DFT results

According to QSGW with the vertex, zinc-blende InSb (F-43m) (on the r2SCAN+rVV10 structure) has a calculated bandgap energy of 0.30 eV. Experimentally, it has a band gap of 0.18 eV (sphalerite, at Γ). At the LAK level, fluorite-type SrCl2 shows a calculated bandgap energy of 5.84 eV. In the lab, it shows a band gap of 7.5 eV (Cl K and L2). At the GLLB-SC level, Te-I (on the r2SCAN+rVV10 structure) shows a calculated bandgap energy of 0.37 eV. In experiments on Te (P3121), the band gap is 0.34 eV (crystalline Te). At the r2SCAN0 level, BiSbTeSe2 (R3m) shows a calculated bandgap energy of 1.53 eV. Experimentally, BiSbTeSe2 (alloy, R-3m) has a band gap of 0.16 eV (300 K, onset of infrared transmittance). At the BLYP level, hexagonal GaInO3 (P63/mmc) shows a calculated bandgap energy of 1.18 eV. In the lab, GaInO3 (β-Ga2O3 type, C2/m) shows a band gap of 3.3 eV (approximate). At the LDA level, tetragonal spinel NbZnLiO4 shows a calculated bandgap energy of 2.89 eV. At the HSE06+D3 level, Ti5Sr2Ba3O15 (C2/m) shows a calculated bandgap energy of 3.36 eV. As measured, Ba0.6Sr0.4TiO3 (alloy, Pm-3m) has an optical gap of 3.1 eV (ceramic, UV-vis absorption). According to r2SCAN+U, WCeO4Cl (Pc) has a calculated bandgap energy of 1.39 eV.